First-principles data

DFT (PBEsol) gives Ag2S (space group Cmcm, #63) (-0.5% biaxial strain in the (001) plane) a computed energy band gap of 0.96 eV. Experimentally, Ag2S (P21/c) has an optical gap of 0.9 eV (assuming direct transitions, at an unstated temperature, from a Tauc plot of absorption, on a cold-rolled foil).
r2SCAN+rVV10 predicts that an ultrathin sheet of WTaS3Se (+2% uniaxial strain in its plane, at right angles to a shortest lattice vector) (remark: doubtful) has a vacuum work function of 5.80 eV.
DFT (PBEsol) predicts that WS3 (space group P6/mmm, #191) has a formation energy of -0.06 eV per atom.
BLYP predicts that WC-type NbN (space group P-6m2, #187) (remark: doubtful: it includes the strain energy of another functional's geometry) has a formation energy of -1.03 eV per atom. As measured, NbN (phase not stated) has a formation enthalpy of -59 kcal/mol (298 K).
PET-MAD-S 1.6 (machine-learned potential) gives Ti3Zr4HfSi8 (space group Pm, #6) (remark: without LO-TO splitting) a highest optical phonon frequency at Γ of 419 cm^-1.
vdW-DF-cx predicts that Zn5Cd2O7 (space group R3m, #160) (on the lattice of Mg2Zn5O7) (remark: doubtful: the gap is so narrow that the bands may be crossed or inverted) has a computed min. direct gap of 0.077 eV.
HSE06@PBE gives PbSnSeTe (space group R3m, #160) a computed energy band gap of 0.39 eV.
MACE-MPA-0 (machine-learned potential) predicts that Al3As2Sb (space group P3m1, #156) (on the lattice of Ga3As2Sb) has an incompressibility of 59 GPa.
rSCAN predicts that GeSiO4 (space group I-4, #82) (-3% biaxial strain in the (001) plane) has a computed min. direct gap of 5.393 eV.
r2SCAN+SOC gives an ultrathin sheet of In2TeSe (+0.75% biaxial strain in its plane) an elastic strain energy of 0.856 meV/atom and an avg. in-plane σ2D (tension > 0) of 0.475 N/m.
DFT (PBE) gives NbC (space group P6_3/mmc, #194) a lattice constant a of 3.705 Å, a c-axis length of 4.442 Å, a density ρ of 6.596 g/cm3 and a mean nearest-neighbor separation of 2.139 Å. Measurements on NbC (face-centred cubic, Fm-3m) find a density of 7.82 g/cm³.
AM05 predicts that Fe2BaS4 (space group I4/m, #87) has a V/N of 19.6 Å³ per atom.